Calculated properties

Calculations on TiTaSi$_2$ (P2/m, no. 10) with PBEsol (remark: without LO-TO splitting) yield a highest optical phonon frequency at Γ of 382 1/cm.
With r2SCAN+SOC, we obtain for Ag9Cu (P4/mmm) a formation enthalpy of 0.03 eV per atom.
Calculations on Cs2ClBr (P4/mmm) with r2SCAN (remark: without LO-TO splitting) yield a highest optical phonon frequency at Γ of 90 1/cm.
Calculations on Mg$_2$PdZn (Immm, no. 71) with r2SCAN yield an a-axis length of 4.518 Å, a b of 4.516 Å, a cell length c of 6.404 Å, a crystallographic density D$_x$ of 5.603 g/cc, an average nearest-neighbor distance of 2.768 Å and an average distance between Mg and its 8 nearest neighbours of 2.768 Å.
With r2SCAN+rVV10, we obtain for Sr2MnO2Cl2 (I4/mmm) (+1.6% uniaxial strain along [001]) a mean density of states in a window of roughly ±0.2 eV centred on E$_F$ of 0.139 states/eV per atom, a DOS spin polarization near E$_F$ of -74.44 %, a highest spin magnetic moment among all atomic sites of 4.193 Bohr magnetons, a total energy per atom referenced to zero strain of 1.244 meV/atom and a tension-positive uniaxial stress of 1.206 GPa.
With PET-OMat-S (machine-learned potential), we obtain for PdIn$_2$ (I4/mcm, no. 140) a bulk modulus of 73 GPa.
With optB88-vdW, we obtain for Ni$_7$Ag (Fm$\bar{3}$m, no. 225) a formation enthalpy of 0.14 eV per atom.
Calculations on tin sesquioxide (P2$_1$/c, no. 14) with HSE06 yield a theoretical minimum direct band gap of 2.303 eV.
Calculations on AuInN₂Zr₄ (P6̄m2, #187) with r2SCAN+SOC yield a theoretical band gap E$_g$ of 0.00 eV.
With PBEsol, we obtain for Cu$_2$HgPbS$_4$ (I$\bar{4}$2m, no. 121) (+2% equibiaxial strain in (001)) a mean density of states in a window of roughly ±0.2 eV centred on E$_F$ of 0.292 states/eV per atom, a total energy per atom referenced to zero strain of 3.039 meV/atom and an average in-plane normal stress (+ tensile, − compressive) of 1.128 GPa.
With r2SCAN, we obtain for Ir$_3$PtAl$_4$ (P4/mmm, no. 123) a formation enthalpy of -1.02 eV per atom.
With rVV10, we obtain for CdI2-type tin diselenide (remark: doubtful: it relaxed to a cell whose proportions differ from the given one's by over 8%; without LO-TO splitting) a highest optical phonon frequency at Γ of 221 1/cm.
With rev-vdW-DF2, we obtain for Sn$_3$SSe$_5$ (P3m1, no. 156) a theoretical minimum direct band gap of 0.488 eV. Experimentally, Sn3SSe5 (alloy, P-3m1) has an optical gap of 1.41 eV (300 K, piezoreflectance).
Calculations on SnGe (P3m1) (+1.5% biaxial strain in the (11-20) plane, other dimensions held) with r2SCAN (remark: without LO-TO splitting) yield a highest optical phonon frequency at Γ of 244 1/cm.
With LDA, we obtain for NaLiO$_2$ (P6$_3$/mmc, no. 194) an ε(0) of 5.9.
Calculations on CoPdNi$_4$ (P3m1, no. 156) (uniaxial [11$\bar{2}$0] strain of +2.4%) with PET-OMat-S (machine-learned potential) (remark: without LO-TO splitting) yield a highest optical phonon frequency at Γ of 286 1/cm.
With HISS+SOC, we obtain for KRbCdSnCl$_6$ (R3, no. 146) a highest Γ-point phonon frequency of the simulation cell of 264.4 1/cm.
With LAK, we obtain for PtIn$_4$ (Pm$\bar{3}$m, no. 221) (remark: doubtful: it includes the strain energy of another functional's geometry) a formation enthalpy of -0.20 eV per atom.
Calculations on VMoSiGe$_3$ (Cm, no. 8) with MS-PBEl yield a mean density of states in a window of roughly ±0.4 eV centred on E$_F$ of 0.361 states/eV per atom.
With BLYP, we obtain for CoAgTe$_4$ (P2/m, no. 10) (pressure: 1 GPa) a lowest Γ-point phonon frequency excluding acoustic modes (imaginary reported as negative) of 64.19 1/cm.
With PBEsol, we obtain for TaTiPd$_4$Zn$_2$ (Cmmm, no. 65) (remark: doubtful: it relaxed to a cell whose proportions differ from the given one's by over 8%) a mixing energy relative to TiPd$_2$Zn and TaPd$_2$Zn in the I4/mmm structure of -2.656 meV/atom, a Poisson's ratio (Hill) of 0.378, a longitudinal acoustic velocity (polycrystalline average) of 4.802 km/s, a shear sound speed (polycrystalline) of 2.126 km/s and a θ$_D$ from elastic constants of 292.6 K.
With PBEsol+D3(BJ), we obtain for SrHg$_2$Sn$_2$ (I4/mmm, no. 139) (remark: doubtful: it includes the strain energy of another functional's geometry) a formation enthalpy of -0.41 eV per atom.
With SevenNet-0 (machine-learned potential), we obtain for WRu$_2$Pd (P4/mmm, no. 123) a formation enthalpy of -0.08 eV per atom.
With DD-r2SCANH, we obtain for Mg$_2$Ga$_3$AlO$_8$ (R3m, no. 160) a theoretical minimum direct band gap of 6.610 eV.
Calculations on WZnAl$_2$ (I$\bar{4}$m2, no. 119) with SevenNet-0 (machine-learned potential) (remark: without LO-TO splitting) yield a highest optical phonon frequency at Γ of 289 1/cm.
Calculations on Mo$_3$In (Pm$\bar{3}$n, no. 223) with r2SCAN yield an average volume per atom of 16.6 Å3/atom.
Calculations on Mg$_2$CdO$_3$ (Immm, no. 71) with r2SCAN yield a crystallographic density D$_x$ of 5.399 g/cc, an average nearest-neighbor distance of 2.110 Å, an a-axis length of 3.080 Å, a b of 4.450 Å, a cell length c of 9.381 Å and a mean distance between the magnesium site and the 6 closest atoms of 2.165 Å.
With LDA, we obtain for antimony (P4/mmm, no. 123) a mean density of states in a window of roughly ±0.4 eV centred on E$_F$ of 0.480 states/eV per atom and a highest Γ-point phonon frequency of the simulation cell of 111.7 1/cm.
With SevenNet-l3i5 (machine-learned potential), we obtain for HfGeS4 (I41/a) a C$_{44}$ of 26.92 GPa, a Poisson's ratio (Hill) of 0.351, a longitudinal acoustic velocity (polycrystalline average) of 5.040 km/s, a shear sound speed (polycrystalline) of 2.413 km/s and a θ$_D$ from elastic constants of 299.0 K.
With HSE06+D3(BJ), we obtain for BiSbTe$_3$ (P2/m, no. 10) (pressure: 1 GPa) a theoretical minimum direct band gap of 0.328 eV.
With HSE06, we obtain for ZnSnP2 (P-4m2) a theoretical minimum direct band gap of 1.407 eV. As measured, ZnSnP2 (chalcopyrite, I-42d) has a band gap of 1.45 eV (300 K, direct, undoped).
With PBEsol, we obtain for Ba4SbAs (P4/mmm) a formation enthalpy of -0.89 eV per atom.